First-principles data

According to r2SCAN meta-GGA, PdTc2Na3As3 in P21/m (remark: the magnetic order is undecided) has a total magnetic moment per atom of 0.10 μ_B/atom. In the lab, MnO2 (P42/mnm) shows an ordered moment of 2.34 μB (for Mn). According to HSE06 hybrid DFT, MnO2 in I4/m has a maximum local magnetic moment of 2.58 μ_B, a volume magnetization μ_0M of 0.00 T and an energy of the lowest non-ferromagnetic order relative to the ferromagnetic state of -24 meV per magnetic atom. According to HSE06 hybrid DFT, ThCa2I6 in P3m1 has a calculated energy gap of 0.78 eV. According to DFT (PBE), MnCr2B3 in Cmcm has a cell volume per atom of 8.3 Å³/atom.